Crystal & Space group & Method & Volume [Å³ per atom] & experiment \\
\hline
CuHg$_{2}$GaSe$_{4}$ & I$\bar{4}$2m, tetragonal & PBEsol & 24.9 & - \\
Sb$_{8}$Te$_{9}$ & R$\bar{3}$m, rhombohedral & rev-vdW-DF2 & 32.5 & volume = 31.85 Å³/atom (293 K, diffraction) \\
LiIn$_{2}$AsSe$_{2}$ & I$\bar{4}$m2, tetragonal & r2SCAN+rVV10 & 26.5 & - \\
Bi$_{2}$SiSe$_{4}$ & R$\bar{3}$m, rhombohedral & rev-vdW-DF2 & 26.5 & - \\
NiRh2Zn3 & P-3m1 & r2SCAN+rVV10 & 12.6 & - \\
Sc$_{8}$CN$_{3}$ & R$\bar{3}$m, rhombohedral & r2SCAN & 16.3 & - \\
CoB & Pnma, orthorhombic & BEEF-vdW & 7.8 & volume = 7.86 Å³/atom (diffraction) \\
Sr$_{7}$Cu$_{8}$ZnO$_{16}$ & Cm, monoclinic & HSE06 & 13.1 & - \\
Lu$_{2}$ReIr$_{3}$ & P6$_{3}$/mmc, hexagonal & r2SCAN & 17.4 & - \\
MnCo & Pm$\bar{3}$m, cubic & r2SCAN & 11.5 & - \\
MnSeO$_{3}$ & Pnma, orthorhombic & r2SCAN & 12.3 & volume = 12.33 Å³/atom (diffraction) \\
UReB4 & Pbam & r2SCAN+rVV10 & 10.3 & - \\
Ho$_{5}$Tl$_{3}$ & P6$_{3}$/mcm, hexagonal & r2SCAN & 28.4 & - \\
ZrTa2N & P4/nmm & r2SCAN & 15.4 & - \\
Ca$_{3}$SnTe$_{4}$ & P4/mmm, tetragonal & PBEsol & 31.3 & - \\
Y5Ti3N8 & R-3m & r2SCAN & 12.4 & - \\
Y$_{3}$Ge$_{5}$ & P$\bar{6}$2c, hexagonal & r2SCAN & 21.5 & - \\
GaNb(PO$_{4}$)$_{2}$(SO$_{4}$) & Cc, monoclinic & r2SCAN & 13.6 & - \\
NbRu$_{2}$Zn & P4/mmm, tetragonal & r2SCAN & 14.6 & - \\
CaPd4P3 & Pnma & r2SCAN & 17.2 & - \\
SrWN$_{3}$ & C2/c, monoclinic & r2SCAN & 19.2 & - \\
SrMg31Ge16 & I-43m & B3LYP & 22.5 & - \\
BaNi$_{2}$Zn & Pmma, orthorhombic & r2SCAN & 20.2 & - \\
GdBiS3 & R3c & r2SCAN+rVV10 & 26.6 & - \\